DFT results

In the lab, BaS2 (C2/c) shows a band gap of 2.72 eV (nanostructure, diffuse reflectance). According to DD-r2SCANH with spin-orbit coupling, BaS<sub>2</sub> (C2/c) has a computed band gap of 3.41 eV.
According to DFT-r2SCAN, KMn2Zn2As3 (R-3m) has a volume of 21.9 Å³ per atom.
According to derived from VASP (r2SCAN) and from the RPA on formation and cohesion (on r2SCAN's orbitals), NaVN<sub>2</sub> (P4/nmm) has an excess of the RPA's formation energy over the functional's of 0.21 eV per atom.
According to DFT-r2SCAN, VZn (P4/mmm) has a computed band gap of 0.00 eV.
At the r2SCAN+U level, NiAuF<sub>6</sub> (R-3) shows a density of 6.12 g/cm³ and an energy above competing phases of 6 meV/atom.
According to DFT-r2SCAN, Ti<sub>2</sub>CO (I4<sub>1</sub>/amd) has a volume of 10.0 Å³ per atom.
According to DFT-PBE, BaPt (Fm-3m) has a computed least direct gap of 0.31 eV.
According to r2SCAN+rVV10, Fr₃AlCl₆ (R3̄c) has a density of 4.11 g/cm³ and an energy above competing phases of 45 meV/atom.
At the r2SCAN+rVV10 level, LuOCl (P-3m1) shows a density of 6.93 g/cm³, an energy above competing phases of -106 meV/atom and a cohesive energy of 6.37 eV/atom.
According to r2SCAN+rVV10, SiH<sub>2</sub>Br<sub>2</sub> (Fdd2) has a magnetic moment of 0.00 μB per atom.
When CrO2 (P42/mnm) is measured, the formation enthalpy is -596.2 kJ/mol (298 K). At the r2SCAN+U level, CrO<sub>2</sub> (Cmcm) shows a formation energy of -1.96 eV per atom.
According to HSE06 with spin-orbit coupling, CaCu<sub>2</sub>TeBr<sub>2</sub> (P2<sub>1</sub>/c) has an excess of the least direct gap over the band gap by HSE06 with spin-orbit coupling of 0.75 eV and a narrowing of HSE06's band gap by spin-orbit coupling of 0.05 eV.
At the PBEsol+U+V (U and V by linear response) level, Rb<sub>2</sub>NiFeCl<sub>6</sub> (P4/mmm) (element: Ni) shows a largest moment of an atom by PBEsol+U+V of 3.58 μB.
According to DFT-r2SCAN, CaSiN<sub>2</sub> (I-42d) has a shear modulus of 84 GPa and a Young's modulus of 212 GPa.
At the DFT-HSE06 level, Ba8(O2)9 (Fmmm) shows a computed least direct gap of 1.08 eV.
According to DFT-r2SCAN, ScTi2CuB5 (Cmcm) has a shear modulus of 179 GPa and a Young's modulus of 414 GPa.
According to r2SCAN+rVV10, FrCs<sub>3</sub>Cl<sub>4</sub> (Pm-3m) has a volume of 42.2 Å³ per atom.
According to r2SCAN+U fit to orders, Monte Carlo, Ni<sub>2</sub>(PO<sub>4</sub>)F (I4<sub>1</sub>/amd) (transition: Néel) has a Néel temperature by the fit to orders of 37 K.
According to DFT-r2SCAN, YRhTe (F-43m) has a density of 7.72 g/cm³, an energy above competing phases of -33 meV/atom and a cohesive energy of 5.18 eV/atom.
At the DFT-r2SCAN level, Mg<sub>2</sub>Cu<sub>3</sub>Al (R-3m) shows a magnetic moment of 0.00 μB per atom.
According to DFT-PBE, Ba<sub>3</sub>Mn(CN)<sub>3</sub> (P6<sub>3</sub>/m) has a density of 4.27 g/cm³, an energy above competing phases of 21 meV/atom, a cohesive energy of 5.39 eV/atom and a states at Fermi level of 0.18 per eV per atom.
At the r2SCAN+rVV10 level, NdTaO<sub>4</sub> (Pnma) shows a bulk modulus of 130 GPa.
As measured, CsReO4 (Pnma) has a density of 4.99 g/cm³ (orthorhombic H0_4). At the DFT-r2SCAN level, CsReO4 (Pnma) shows a density of 5.16 g/cm³, an energy above competing phases of -202 meV/atom and a cohesive energy of 5.32 eV/atom.
At the DFT-HSE06 level, Sr4AuN2I (R-3m) shows a computed least direct gap of 1.36 eV.